DFT results

GW (G0W0 from PBE) predicts that cubic TiSrO3 in Pm-3m ((001)-plane biaxial strain: +1%) has a theoretical VBM–CBM gap of 3.11 eV. In experiments on unstrained TiSrO3 (Pm-3m), the band gap is 3.2 eV (powder, photoelectrochemical photocurrent spectrum).
PBEsol+D3(BJ) gives AlGa5N2P4 in Cm (-3% [010] uniaxial strain) (remark: doubtful: the gap is so narrow that the bands may be crossed or inverted) a theoretical VBM–CBM gap of 0.09 eV.
PBE0@PBE gives Al3SbP2 in Cc a theoretical VBM–CBM gap of 2.49 eV.
PBE predicts that ZrW2Mo in P2/m has a theoretical VBM–CBM gap of 0.00 eV.
PBEsol predicts that hexagonal CrSi2 (+1% [0001] uniaxial strain) has a theoretical VBM–CBM gap of 0.35 eV. Experimentally, unstrained CrSi2 (P6222) has a band gap of 0.3 eV (approximate value).
HSE06@PBE predicts that Cs2Ge2Cl3Br3 in P-4m2 has a theoretical VBM–CBM gap of 1.63 eV.
mBJ predicts that Ga2AsSb in Pmc2_1 (+2% [100] uniaxial strain) has a theoretical VBM–CBM gap of 0.52 eV. Experiment gives unstrained GaAs0.5Sb0.5 (alloy, F-43m) a band gap of 0.81 eV.
r2SCAN predicts that MoWN2 in Pmc2_1 ((100)-plane biaxial strain: +3%) has a theoretical VBM–CBM gap of 0.00 eV.
PBE0 gives P-WCu2S4 ((001)-plane biaxial strain: +3%) a theoretical VBM–CBM gap of 2.85 eV. In experiments on unstrained WCu2S4 (I-42m), the band gap is 2.1 eV (powder, diffuse reflectance).
PBEsol gives Ti2WHfO8 in P-4m2 ((110)-plane biaxial strain: +3%) a theoretical VBM–CBM gap of 0.00 eV.
PBEsol predicts that Ga4AlAs4Sb in Imm2 (-1.2% uniaxial strain along [001]) has a theoretical VBM–CBM gap of 0.32 eV.
GW (G0W0 from PBE) predicts that AlInPAs in Pmm2 has a theoretical VBM–CBM gap of 1.40 eV.
PBE gives ε-FeSi a theoretical VBM–CBM gap of 0.15 eV. In the lab, it shows a band gap of 0.06 eV (electrical transport).
r2SCAN predicts that rutile HfO2 in P4_2/mnm has a theoretical VBM–CBM gap of 4.45 eV. In experiments on HfO2 (phase not stated), the band gap is 5.6 eV.
HSE06@PBE predicts that GeSi5C6 in P3m1 ((0001)-plane biaxial strain: -3%) has a theoretical VBM–CBM gap of 2.43 eV.
LAK gives rutile SnO2 ((001)-plane biaxial strain: +1%) a theoretical VBM–CBM gap of 1.58 eV. Measurements on unstrained SnO2 (rutile, P42/mnm) find a band gap of 3.7 eV.
PBEsol predicts that a two-dimensional structure of WTeSe (both in-plane lattice constants changed by +2.25%) has a theoretical VBM–CBM gap of 1.19 eV.
PBE0 gives antifluorite Na2S in Fm-3m a theoretical VBM–CBM gap of 4.12 eV.
GW (G0W0 from PBE) predicts that Ga4TeSe2S in Cm ((001)-plane biaxial strain: +2.4%) has a theoretical VBM–CBM gap of 1.04 eV.
r2SCAN gives RuTa in P4/mmm (+2% biaxial strain in (001), no Poisson relaxation) a theoretical VBM–CBM gap of 0.00 eV.
HSE06@PBE gives AlGa3N4 in Pm (42% unlike-species pairs, Pm ordering) a theoretical VBM–CBM gap of 3.75 eV. Experimentally, Al0.25Ga0.75N (alloy, amorphous) has an optical gap of 4.1 eV (film, from transmission cutoff near 300 nm, UV-visible transmission).
PBE0 gives 4H-SnS2 in P6_3mc a theoretical VBM–CBM gap of 2.50 eV. Experimentally, it has a band gap of 2.22 eV (4-layer polytype, optical absorption).
PBEsol predicts that Ni3Mn3Fe2 in P-4m2 (lattice parameters set to Fe2Pt3Ni3 values) has a theoretical VBM–CBM gap of 0.00 eV.
PBE predicts that wurtzite AlN in P6_3mc has a theoretical VBM–CBM gap of 4.09 eV. When it is measured, the band gap is 6.3 eV (2H wurtzite, direct).